Computed values

DFT-r2SCAN run on LiHg₂AlSe₄ [I4̄, tetragonal] (remark: without LO-TO splitting) finished: maximum zone-center phonon frequency (no LO-TO splitting) = 364 1/cm
DFT (LDA) run on 1T-vanadium ditelluride, -4.5% isotropic strain within the (0001) plane (remark: without LO-TO splitting) finished: maximum zone-center phonon frequency (no LO-TO splitting) = 332 1/cm
rVV10 run on In₃GaSe₂S₂ [R3m, rhombohedral], +3% axial strain along [112̄0] at fixed cross-section (remark: without LO-TO splitting) finished: maximum zone-center phonon frequency (no LO-TO splitting) = 260 1/cm
DFT-PBEsol run on PtAl₇ [P2/m, monoclinic] (remark: without LO-TO splitting) finished: maximum zone-center phonon frequency (no LO-TO splitting) = 362 1/cm
DFT-PBEsol run on Pt₂Cu₅Ni [I4/mmm, tetragonal], -1% isotropic strain within the (100) plane (remark: without LO-TO splitting) finished: maximum zone-center phonon frequency (no LO-TO splitting) = 272 1/cm
GFN1-xTB (tight binding) run on In₅As₄Sb [R3m, rhombohedral], at 0.5 gigapascals (remark: without LO-TO splitting) finished: maximum zone-center phonon frequency (no LO-TO splitting) = 236 1/cm
DFT-PBEsol run on Sb2SO6 [C2/c], -2.25% biaxial strain in the (010) plane (remark: without LO-TO splitting) finished: maximum zone-center phonon frequency (no LO-TO splitting) = 1109 1/cm
DFT-r2SCAN run on palladium monogermanide (PdGe) [P2₁3, cubic], lattice fixed to that of NiGe (remark: without LO-TO splitting) finished: maximum zone-center phonon frequency (no LO-TO splitting) = 289 1/cm
CHGNet 0.3.0 (machine-learned potential) run on NbAs [I41md], +2% biaxial strain in the (110) plane (remark: without LO-TO splitting) finished: maximum zone-center phonon frequency (no LO-TO splitting) = 181 1/cm [observed: unstrained NbAs (non-centrosymmetric body-centred tetragonal (NbAs type), I41md): highest zone-centre phonon = 268.2 cm⁻¹ (single crystal, 300 K, polarized micro-Raman)]
r2SCAN+D3(BJ) run on Pt₃S₂Se₄ [P3̄m1, trigonal] (remark: without LO-TO splitting) finished: maximum zone-center phonon frequency (no LO-TO splitting) = 328 1/cm
DFT-PBEsol run on CoAg₃C₆P₆ [P3̄1m, trigonal] (remark: without LO-TO splitting) finished: maximum zone-center phonon frequency (no LO-TO splitting) = 1302 1/cm
DFT-PBEsol run on KTlTeSe4 [Cm], +1.6% biaxial strain in the (001) plane (remark: without LO-TO splitting) finished: maximum zone-center phonon frequency (no LO-TO splitting) = 234 1/cm
GAM run on GaAl3P2Sb2 [R3m], +1.2% shear strain between [11-20] and [1-100] (remark: without LO-TO splitting) finished: maximum zone-center phonon frequency (no LO-TO splitting) = 420 1/cm
HISS run on Ga₄AlN₅ [I4̄, tetragonal] (remark: without LO-TO splitting) finished: maximum zone-center phonon frequency (no LO-TO splitting) = 743 1/cm
DFT-r2SCAN run on Ni₇Al [I4/mmm, tetragonal] (remark: without LO-TO splitting) finished: maximum zone-center phonon frequency (no LO-TO splitting) = 342 1/cm
DFT-PBEsol run on CdZn₃S₄ [R3m, rhombohedral], at 3 gigapascals (remark: without LO-TO splitting) finished: maximum zone-center phonon frequency (no LO-TO splitting) = 360 1/cm
DFT-PBEsol run on Ca₅B₃O₉F [Cm, monoclinic], at 6 gigapascals (remark: without LO-TO splitting) finished: maximum zone-center phonon frequency (no LO-TO splitting) = 1368 1/cm
DFT-PBEsol run on Zr₄TiZn [P4/mmm, tetragonal] (remark: without LO-TO splitting) finished: maximum zone-center phonon frequency (no LO-TO splitting) = 226 1/cm
PET-OMAD-S+D3(BJ) (machine-learned potential) run on NaAuSe [F4̄3m, cubic] (remark: without LO-TO splitting) finished: maximum zone-center phonon frequency (no LO-TO splitting) = 229 1/cm
DFT-PBEsol run on Li2YO6I [R-3] (remark: without LO-TO splitting) finished: maximum zone-center phonon frequency (no LO-TO splitting) = 742 1/cm
MACE-MPA-0 (machine-learned potential) run on La₂TeH₄ [R3̄m, rhombohedral] (remark: without LO-TO splitting) finished: maximum zone-center phonon frequency (no LO-TO splitting) = 998 1/cm
DFT-HSE06 run on Na₂CuAsS₄ [I4̄2m, tetragonal] (remark: without LO-TO splitting) finished: maximum zone-center phonon frequency (no LO-TO splitting) = 404 1/cm
PET-MAD-S 1.6 (machine-learned potential) run on InCu [P6₃/mmc, hexagonal] (remark: without LO-TO splitting) finished: maximum zone-center phonon frequency (no LO-TO splitting) = 234 1/cm
rVV10 run on Hf₂PtSe₆ [R3̄, rhombohedral], lattice fixed to that of Hf₂ZrSe₆ (remark: without LO-TO splitting) finished: maximum zone-center phonon frequency (no LO-TO splitting) = 198 1/cm
BLYP+D3(BJ) run on CaBi2O6 [P-31m], +1% biaxial strain in the (0001) plane, other dimensions held (remark: doubtful: it relaxed to a cell whose proportions differ from the given one's by over 8%; without LO-TO splitting) finished: maximum zone-center phonon frequency (no LO-TO splitting) = 518 1/cm
GFN1-xTB (tight binding) run on TlGa2AlAs4 [I-42m] (remark: without LO-TO splitting) finished: maximum zone-center phonon frequency (no LO-TO splitting) = 349 1/cm
DFT-HSE06 run on CdZnSi2As4 [I-4], +2% biaxial strain in the (100) plane (remark: without LO-TO splitting) finished: maximum zone-center phonon frequency (no LO-TO splitting) = 390 1/cm
DFT (LDA) run on Cd₂HgS₂Te [Imm2, orthorhombic], +1.5% isotropic strain within the (010) plane (remark: without LO-TO splitting) finished: maximum zone-center phonon frequency (no LO-TO splitting) = 279 1/cm
r2SCAN+D4 run on KAgO₂ [C2/c, monoclinic], +1.5% equibiaxial strain in (001), other strain components zero (remark: without LO-TO splitting) finished: maximum zone-center phonon frequency (no LO-TO splitting) = 594 1/cm
DFT-PBEsol run on Cd₂Zn₃SSe₄ [R3m, rhombohedral] (remark: without LO-TO splitting) finished: maximum zone-center phonon frequency (no LO-TO splitting) = 315 1/cm
DFT-PBEsol run on zinc orthovanadate (Zn₃V₂O₈) [P1̄, triclinic], at 10 gigapascals (remark: doubtful: the cell isn't fully relaxed; without LO-TO splitting) finished: maximum zone-center phonon frequency (no LO-TO splitting) = 872 1/cm
HISS run on cubic calcium titanium oxide [Pm3̄m, cubic] (remark: without LO-TO splitting) finished: maximum zone-center phonon frequency (no LO-TO splitting) = 606 1/cm